rutile NbO$_2$ (P4$_2$/mnm)
functional: PBEsol
remark: doubtful: it includes the strain energy of another functional's geometry
E$_{form}$: -2.65 eV/atom
experiment: formation enthalpy = -797 kJ/mol (rutile type)

MgBi2TiO6 (R3), +1.6% biaxial strain in the (0001) plane, other dimensions held
functional: RPBE
remark: doubtful
reciprocal of the direction-averaged inverse hole effective mass: 1.561 mₑ

ordered In$_{0.5}$Ga$_{0.5}$S (P$\bar{6}$m2)
functional: optB88-vdW
E$_{form}$: -0.78 eV/atom

ordered ZrS$_{0.5}$Se$_{1.5}$ (P3m1)
functional: MACE-MPA-0+D3(BJ) (machine-learned potential)
stiffness matrix element C44: 8.81 GPa

Ni2SiAs (Pmn21)
functional: r2SCAN
remark: doubtful: it relaxed to a cell whose proportions differ from the given one's by over 8%
E$_{form}$: -0.34 eV/atom

LaScO$_3$ (P3m1), keeping the LaYO$_3$ lattice
functional: HSE06
calculated minimum direct band gap: 5.053 eV
experiment: unstrained LaScO3 (Pnma): band gap = 6.0 eV (onset of optical conductivity)

ordered Hg$_{0.25}$Zn$_{0.75}$S (Pm), at 4.5 GPa
functional: PBE+D3
cell volume per atom: 20.1 Å3/atom

Li2SnMoO6 (R-3), -1.5% biaxial strain in the (0001) plane
functional: LDA
calculated E$_{gap}$: 2.46 eV